crystal	space group	system	theory	remark	result	lab value
1T-platinum ditelluride(0001) surface	-	-	r²SCAN+D4	-	work function φ 4.4 eV	PtTe2 (1T, P-3m1): work function = 4.65 eV (single crystal, (001) face, ultraviolet photoelectron spectroscopy)
Zr3Os2AuSb3(101) surface	Imm2	-	GGA-PBEsol	may be polar	surface energy 1.6 J/m2	-
CsPrGaPS2	C2/m	-	r²SCAN+rVV10	-	volume per atom 30 Å^3/atom	-
rock-salt nickel oxide	-	temperature: 300	Boltzmann equation in r²SCAN+U	-	average frequency-normalised phonon broadening at 300 K from r2SCAN+U Boltzmann transport calculations 1.29 %; proportion of κ_lat due to intermode phonon tunnelling at 300 K (Boltzmann transport, r²SCAN+U) 0.35 %	-
Sr2C12HF	P3m1	-	r²SCAN	-	ρ 3.09 g/cm3; energy relative to the most stable decomposition products 17 meV atom⁻¹; cohesive energy 6.62 eV atom⁻¹; density of states at the Fermi level 0.15 per eV per atom	-
Cu2Au	Cmmm	-	r²SCAN	-	compression modulus 159 GPa	-
V3GeC2	P63/mmc	-	r²SCAN	-	ΔH_f -0.5 eV atom⁻¹	-
BiTeCl (bismuth tellurochloride)	P63mc	-	r²SCAN+rVV10	-	volume per atom 33 Å^3/atom	-
TiTaVO6	P42nm	-	r²SCAN	-	ΔH_f -3.1 eV atom⁻¹	-
Cu2ZnS6	Pnnm	spin-orbit: if heavy	r²SCAN	-	Allen-Dynes logarithmic average frequency ω_ln (r2SCAN, any SOC correction included) 17.7 meV; λ_ep⟨(ħω)²⟩ in r²SCAN, including any correction for spin–orbit coupling 167 meV²	-
FeCo2Ni	P4/mmm	-	GGA-PBEsol	-	smallest principal value of the phonon-limited resistivity tensor at 300 K 2.14 uOhm cm; mean spin polarisation of the phonon-limited current 89 %; magnitude of the mean spin polarization P of the phonon-limited conductivity 89 %; maximum current spin polarization in any direction (electron–phonon scattering only) 89 %	-
PaMnC2	P4/nmm	-	GGA-PBEsol	-	ρ 11.26 g/cm3; density of states at the Fermi level 0.65 per eV per atom	-
PrNi2AlSi2	Cmmm	-	r²SCAN	4f moments left out	magnetic moment per atom 0.0 μ_B/atom	-
Li2MgSi4Se2S2	P-3m1	-	r²SCAN+rVV10	-	shear modulus μ 35 GPa; Young's modulus E 88 GPa	-
Bi2Se2S	R-3m	-	r²SCAN	-	compression modulus 23 GPa	-
Ga2BP3N8	R3	-	HSE	-	calculated minimum direct band gap 5.20 eV	-
YTiNbO6	P21/c	-	HSE06, on the structure from r²SCAN	-	optical dielectric constant ε_∞ calculated with HSE06 4.60	-
Cs4GaAlBi4	P21/m	-	r²SCAN	-	electronic part of the relative permittivity at the r²SCAN level 7.48	-
Sc2IrO6	P42/mnm	-	r²SCAN	without scattering by spins	lattice thermal conductivity κ_a at 300 K from r2SCAN BTE calculations 13.27 W/(m K); κ_L along b at 300 K (r2SCAN, phonon BTE) 13.27 W/(m K); r2SCAN BTE lattice thermal conductivity along c at 300 K 14.12 W/(m K); directionally averaged lattice thermal conductivity κ_l at 300 K for a monoisotopic composition (Peierls–Boltzmann equation, r2SCAN) 13.57 W/(m K); lattice contribution to the thermal conductivity at 300 K, maximized over direction (Boltzmann equation, r2SCAN functional) 14.12 W/(m K)	-
Tl2NiMnO6	P21/c	-	r²SCANh	-	magnetic moment per atom 0.5 μ_B/atom	-
Ti2Cu2Be15	R-3m	-	r²SCAN	-	volume per atom 9 Å^3/atom	-
Mg2PtAuSnSb	R3m	-	r²SCAN+rVV10	-	ΔH_f -0.6 eV atom⁻¹	-
Rb2MgI2Cl2	I4/mmm	-	HSE	-	calculated minimum direct band gap 4.66 eV; calculated SOC-corrected band gap 4.32 eV	-
Ti2OBr6	Pa-3	-	HSE	-	calculated band-gap energy 4.0 eV	-